Computed values

We ran r²SCAN on Mg$_2$Zr$_2$Zn (I4/mmm) and found that its bulk modulus K is 71 GPa.

We ran MACE-MPA-0 (machine-learned potential) on YPt$_3$As (I4mm) and found that its bulk modulus K is 135 GPa.

We ran MACE-MPA-0 (machine-learned potential) on MnFe$_7$ (I4/mmm) and found that its bulk modulus K is 154 GPa.

When Li$_2$BaP$_2$ (Fmmm) is calculated with GGA-PBEsol, the bulk modulus K is 47 GPa.

When aluminum monotelluride (Fm$\bar{3}$m) is calculated with r²SCAN, the bulk modulus K is 57 GPa.

We ran EAM (force field) on Co5Al (P-62m) and found that its bulk modulus K is 159 GPa.

When RbK2SnSb3 (Cm) is calculated with SevenNet-l3i5 (machine-learned potential), the bulk modulus K is 12 GPa.

We ran GGA-PBEsol on TaTi$_5$In$_2$ (I4/mmm) and found that its bulk modulus K is 120 GPa.

We ran r²SCAN on MnP-type PdSi (Pnma) and found that its bulk modulus K is 163 GPa.

When LiCaCoH$_6$ (F$\bar{4}$3m) is calculated with GGA-PBEsol, the bulk modulus K is 50 GPa.

When MgLuAlO$_4$ (R3m) is calculated with GGA-PBEsol, the bulk modulus K is 162 GPa.

We ran GGA-PBEsol on Sr$_4$Zn (I4/mmm) and found that its bulk modulus K is 17 GPa.

We ran HSE on La8Sb3As2S3 (C2/m) and found that its bulk modulus K is 67 GPa.

We ran SevenNet-0+D3(BJ) (machine-learned potential) on Bi$_2$Te$_2$Se (Cm) and found that its bulk modulus K is 36 GPa. Experiment gives Bi2Te2Se (alloy, R-3m) a bulk modulus of 38.3 GPa (synchrotron powder diffraction).

When SrMg2AuGa (I4mm) is calculated with PET-OMAD-S (machine-learned potential), the bulk modulus K is 46 GPa.

When RbGeH3 (P21/m) is calculated with HSE, the bulk modulus K is 10 GPa.

We ran GGA-PBEsol on LaIr$_2$GaGe (P4/nmm) and found that its bulk modulus K is 159 GPa.

We ran MACE-MPA-0+D3(BJ) (machine-learned potential) on Li2Al2SeTe3 (C2) and found that its bulk modulus K is 38 GPa.

When Ta$_4$V$_4$Fe$_3$Co (P4/nbm) is calculated with MACE-MPA-0 (machine-learned potential), the bulk modulus K is 169 GPa.

When chalcopyrite silver aluminium sulfide (I$\bar{4}$2d) is calculated with PBEsol+D3, the bulk modulus K is 80 GPa.

We ran MACE-MPA-0 (machine-learned potential) on Mo$_2$Si$_3$C$_5$ (Imm2) and found that its bulk modulus K is 160 GPa.

When Y$_6$Au$_5$Sn (Cmmm) is calculated with PET-OMat-S (machine-learned potential), the bulk modulus K is 77 GPa.

When CaPd$_{12}$ (P6/mmm) is calculated with HSE, the bulk modulus K is 139 GPa.

We ran r²SCAN on FeZn$_2$ (I4$_1$/amd) and found that its bulk modulus K is 122 GPa.

When silver tetrabromomercurate (I$\bar{4}$) is calculated with PBEsol0, the bulk modulus K is 12 GPa.

When Y$_3$NiZn$_2$ (P2/m) is calculated with MACE-MPA-0 (machine-learned potential), the bulk modulus K is 62 GPa.

When V3Mo3Al (P-1) is calculated with MACE-MPA-0 (machine-learned potential), the bulk modulus K is 226 GPa.

We ran GGA-PBEsol on Zr$_5$Cu$_2$Al (I4/mmm) and found that its bulk modulus K is 114 GPa.

When Rh$_2$NiPtGe$_2$ (P$\bar{4}$m2) is calculated with HSE, the bulk modulus K is 198 GPa.

When In$_2$Al$_2$Se$_3$Te (Pm) is calculated with rev-vdW-DF2, the bulk modulus K is 25 GPa.

We ran GGA-PBEsol on CdAlBiTe (Cm) and found that its bulk modulus K is 42 GPa.

When TaW$_2$Mo (Imm2) is calculated with EAM (force field), the bulk modulus K is 260 GPa.